RbNdTe2 in R-3m, no. 166 was studied in SevenNet-l3i5 (machine-learned potential), where its average volume per atom equals 40.4 A^3/atom. Experimentally, RbNdTe2 (R-3m) has a volume of 38.70 Å³/atom (diffraction).
Within PET-MAD-S 1.6 (machine-learned potential), PtPb4 in Ccce, no. 68 is found to have an average volume per atom of 28.2 A^3/atom. When PtPb4 (P4/nbm) is measured, the volume is 26.55 Å³/atom (diffraction).
IrCu5 in R-3m, no. 166 (at 1.5 GPa) was studied in MACE-MPA-0 (machine-learned potential), where its average volume per atom equals 13.4 A^3/atom.
Within DFT (PBEsol), CoCuGeSi in Pm, no. 6 is found to have an average volume per atom of 12.9 A^3/atom.